Calculated properties

VNbCN (space group C2/m), at 9 GPa by DFT (LDA) -> density of states within about 0.2 eV of the Fermi energy 0.387 states/eV per atom
CrAu4 (space group I4/m) by rMS-RPBEl -> density of states within about 0.2 eV of the Fermi energy 0.462 states/eV per atom, spin polarization P close to the Fermi level 28.51 %, maximum local spin moment 3.678 μ_B [experiment: ordered moment 3.2 μB (Au4X structure, for Cr, literature magnetic measurement)]